Formula  Space group  Case  Method  Mean atomic volume [A^3/atom]  lab value
Li₅Cr₂As₄  I4̄  -  PBE  19.1  -
IrOF₄  C2/c  -  HSE06+D3  14.0  -
LaCoO₃  Pnma  spin-paired calculation  r2SCAN+U  11.1  LaCoO3 (Pm-3m): volume 11.15 Å³/atom (diffraction)
Ba(OCN)₂  P2₁/m  -  PBE  16.7  -
CeRh₄In₃  P4/mmm  -  PBE  18.0  -
NaBiTi₂O₆  I4mm  -  r2SCAN+rVV10  12.2  -
Co₂BeSi  Fm3̄m  -  r²SCAN  9.3  -
Ce₂MgFe₂  P4/mbm  -  r²SCAN  22.1  -